DFT results

When Nb4Au (space group Fmmm) is calculated with r2SCAN, the DOS near EF (about ±0.2 eV) is 0.880 states/eV per atom. We ran MS-PBEl on MgLaAuGa (space group F-43m, No. 216) (remark: doubtful) and found that its DOS near EF (about ±0.2 eV) is 0.439 states/eV per atom. We ran HSE06 on Cd2La2Sb2N (space group I4/mmm, No. 139) (with the lattice vectors of Mg2La2Sb2N) and found that its DOS near EF (about ±0.2 eV) is 0.323 states/eV per atom. When alpha-Sn ((001)-plane biaxial strain: +2.4%) is calculated with LDA, the DOS near EF (about ±0.2 eV) is 0.086 states/eV per atom, the energy relative to the unstrained structure is 7.106 meV per atom and the average in-plane stress (tensile positive) is 1.397 GPa. When NbAg4 (space group I4/m) (-3% biaxial strain in the (001) plane) is calculated with WC, the DOS near EF (about ±0.2 eV) is 0.820 states/eV per atom. We ran revTPSS on body-centered cubic Mo (+1% [110] uniaxial strain) and found that its DOS near EF (about ±0.2 eV) is 0.612 states/eV per atom, its average Fermi velocity is 7.982 10⁵ m/s, its isotropically averaged Drude plasma energy is 8.536 eV and its orientation-averaged ρλ product is 6.199 10⁻¹⁶ Ω m². In experiments on Mo (Im-3m), the product of resistivity and mean free path is 7.7 10⁻¹⁶ Ω m² (film, 295 K, by Fuchs' model, Fuchs-Sondheimer fit of resistivity against thickness). In experiments on unstrained Mo (Im-3m), the plasma energy is 7.46 eV (Drude fit by eye to infrared optical constants). We ran PBEsol on CaAl3 (space group Fm-3m, No. 225) (remark: doubtful) and found that its DOS near EF (about ±0.2 eV) is 0.595 states/eV per atom and its average Fermi velocity is 7.864 10⁵ m/s. We ran PBEsol on Rh3In2S2 (space group R-3m) and found that its DOS near EF (about ±0.2 eV) is 0.456 states/eV per atom. When Pb2GeSn (space group P3m1, No. 156) is calculated with r²SCAN-L, the DOS near EF (about ±0.2 eV) is 0.180 states/eV per atom. When YMgAl (space group Imma) (on the lattice of CaMgAl) is calculated with HISS, the DOS near EF (about ±0.2 eV) is 0.582 states/eV per atom. When LaIrGeN (space group P4/nmm, No. 129) is calculated with TM, the DOS near EF (about ±0.2 eV) is 0.353 states/eV per atom. We ran BEEF-vdW on La4Mg3Ga (space group R-3m) (at 1 GPa) and found that its DOS near EF (about ±0.2 eV) is 1.101 states/eV per atom. We ran LDA on RuPt5 (space group Cmmm, No. 65) (with the lattice vectors of RuIr5) and found that its DOS near EF (about ±0.2 eV) is 1.432 states/eV per atom. We ran PBEsol+SOC on TiMnTe4 (space group P-3m1, No. 164) (at 2 GPa) and found that its DOS near EF (about ±0.2 eV) is 0.624 states/eV per atom, its largest local spin magnetic moment μ_spin is 2.911 Bohr magnetons and its largest absolute orbital contribution to an atom's magnetic moment is 0.076 Bohr magnetons. When A15 Nb3Te is calculated with HSE06, the DOS near EF (about ±0.2 eV) is 0.415 states/eV per atom. We ran PBEsol on Ta4V2C3 (space group P3m1, No. 156) (with the lattice vectors of Ta4Nb2C3) and found that its DOS near EF (about ±0.2 eV) is 0.367 states/eV per atom. We ran TPSS on VPt (space group P4/mmm) (+2% uniaxial strain along [001]) and found that its DOS near EF (about ±0.2 eV) is 0.695 states/eV per atom and its average Fermi velocity is 4.687 10⁵ m/s. When LiHfCu4 (space group F-43m) is calculated with PBEsol, the DOS near EF (about ±0.2 eV) is 0.569 states/eV per atom, the isotropic shear modulus μ (Hill approximation) is 59.16 GPa, the Young's modulus (Voigt–Reuss–Hill average) is 154.1 GPa, the elastic stiffness coefficient c11 is 190.6 GPa, the elastic stiffness coefficient c12 is 99.61 GPa and the elastic stiffness coefficient c44 is 70.54 GPa. When Mo3WN4 (space group P-6m2, No. 187) (-0.8% [11-20] uniaxial strain) is calculated with MGGAC, the DOS near EF (about ±0.2 eV) is 0.505 states/eV per atom. When Zr6NiGa2 (space group P-62m, No. 189) (at 6 GPa) is calculated with WC, the DOS near EF (about ±0.2 eV) is 1.041 states/eV per atom. When RuRhZnSn (space group F-43m, No. 216) is calculated with LDA, the DOS near EF (about ±0.2 eV) is 0.307 states/eV per atom and the average Fermi velocity is 7.385 10⁵ m/s. We ran r2SCAN on CrAg3Te4 (space group P-43m, No. 215) and found that its DOS near EF (about ±0.2 eV) is 0.533 states/eV per atom, its spin polarisation near the Fermi level is 29.44 % and its largest local spin magnetic moment μ_spin is 2.778 Bohr magnetons. We ran PBEsol on Ga5N2P3 (space group Imm2, No. 44) and found that its DOS near EF (about ±0.2 eV) is 0.009 states/eV per atom, its isotropic shear modulus μ (Hill approximation) is 63.67 GPa, its Young's modulus (Voigt–Reuss–Hill average) is 159.3 GPa, its polycrystalline Poisson's ratio ν (Hill average) is 0.251, its hardness (Vickers, empirical estimate) is 9.614 GPa and its longitudinal sound velocity vl (polycrystalline) is 6.299 km s⁻¹. When Nb6IrPd (space group I4/mmm, No. 139) is calculated with HSE06, the DOS near EF (about ±0.2 eV) is 0.843 states/eV per atom.